Calculations on B2 AuZn (Pm-3m) with GGA-PBE yield a formation enthalpy of -0.2 eV/atom. Measurements on AuZn (Pm-3m) find a formation enthalpy of -46.1 kJ/mol, or -0.239 eV/atom (298 K). With GGA-PBE, we obtain for a (001)-oriented surface of rock-salt TiC (Fm-3m, no. 225) (10.7 Å film) a surface energy γ of 1.7 J/m². As measured, TiC (Fm-3m) has a mean surface energy of 1.19 J/m² (polycrystal). With GGA-PBE, we obtain for a 2D sheet of 1T-CoTe2 (3 layers) an E_vac − E_F of 4.8 eV. With GGA-PBE, we obtain for a (110)-oriented surface of CsTlClI (P4mm, no. 99) (10.6 Å film) an electron affinity of 2.1 eV. With r2SCAN+rVV10, we obtain for a Se-for-Cl substitution (SeCl) in Cu3TeS3Cl (R3m, no. 160) (under +0.8% of biaxial strain in the (0001) plane, 1 in 4) a calculated max. energy gap near E_F of 0.704 eV and a calculated energy separation between the highest filled and lowest empty states of 0.000 eV. Calculations on a (010)-oriented surface of GaAlAsSb (Cm, no. 8) (4.2 Å film) with HSE06@PBE yield an electron affinity of 3.5 eV. Calculations on zinc-blende CdTe with DFT-LDA yield a V/N of 33 Å3/atom. In experiments on it, the volume is 34.01 Å³/atom (diffraction). With GGA-PBE, we obtain for GaAlNAs (Pmm2, no. 25) (remark: doubtful: the average over energy may be far from the value at the Fermi level itself, and can even change the other way) an electronic density of states near the Fermi level (within about 0.4 eV) of 0.137 states/eV per atom. Calculations on PtPdNi2 (Pmmm, no. 47) with GGA-PBE yield a minimum optical phonon frequency ω_min at the Γ point (imaginary modes negative) of 84.34 1/cm. With r²SCAN, we obtain for Nb3C2 (P4/mbm, no. 127) a formation enthalpy of -0.3 eV/atom. With GGA-PBEsol, we obtain for a (110)-oriented surface of NbSb2 (C2/m, no. 12) (6.7 Å film) a surface energy γ of 1.3 J/m². Calculations on a (010)-oriented surface of SnSiO4 (P2_12_12, no. 18) (7.4 Å film) with GGA-PBEsol yield a surface energy γ of 1.1 J/m². Calculations on Ge2BiSb3Te8 (Pm, no. 6) with DFT-LDA (remark: doubtful: it includes the strain energy of another functional's geometry) yield a formation enthalpy of -0.1 eV/atom. With GGA-PBE, we obtain for MgSnO2 (P21/m) a calculated bandgap of 1.8 eV. Calculations on a Hf-for-Ta substitution (HfTa) in ScTaO4 (Cmmm, no. 65) (under -3% of biaxial strain in the (100) plane ({110} on the underlying tetragonal axes), 1 in 4) with GGA-PBEsol yield an a of 6.646 Å, a unit-cell parameter b of 6.788 Å, a lattice constant c of 3.019 Å, an avg. dopant–NN distance (6 neighbors) of 2.036 Å and a lattice volume change on a per-atom basis of 0.811 %. Calculations on the (001) surface of pyrite-type OsS2 (Pa-3) (8.5 Å film) with DFT-LDA yield a calculated bandgap of 0.4 eV. In the lab, bulk OsS2 (Pa-3) shows an optical gap of 2.0 eV (300 K, direct). Calculations on Cl substituting for N (site 3 of 4) in WMoN2 (P3m1) (1 in 16) with GGA-PBE yield an electronic density of states near the Fermi level (within about 0.4 eV) of 0.436 states/eV per atom. Calculations on a 2D sheet of SnGeSeTe (P2_1/m, no. 11) (1 layer) with HSE06@PBE (remark: doubtful) yield an electron affinity of 3.2 eV. Calculations on a 2D sheet of SnGeSe2 (P2_1/m, no. 11) (2 layers) with DFT-LDA yield a calculated smallest valence-to-conduction band gap at the same k-point of 0.844 eV. Calculations on B substituting for N in Hf4CN2 (I4/mmm) (1 in 10) with DFT-LDA yield an electronic density of states near the Fermi level (within about 0.4 eV) of 0.423 states/eV per atom. With GGA-PBE, we obtain for the (100) surface of rutile TiO2 (P42/mnm) (4.6 Å film) an average nearest-neighbor distance of 1.824 Å, a vertical distance between the film's topmost and bottommost nuclei of 4.143 Å and a minimum distance between any two atoms of 1.813 Å. Calculations on Ru2Al3 (I4/mmm, no. 139) with optB88-vdW yield an electronic density of states near the Fermi level (within about 0.4 eV) of 0.304 states/eV per atom. Calculations on a (11-20)-oriented surface of ScAuGe (P6_3mc, no. 186) (8.7 Å film) with WC (remark: doubtful: the gap is so narrow that the bands may be crossed or inverted) yield a calculated smallest valence-to-conduction band gap at the same k-point of 0.255 eV. With MS2, we obtain for a Sb-for-Ge substitution (SbGe) (site 2 of 2) in InGe2BiSe5 (P3m1, no. 156) (25% Sb) a calculated energy separation between the highest filled and lowest empty states of 0.000 eV.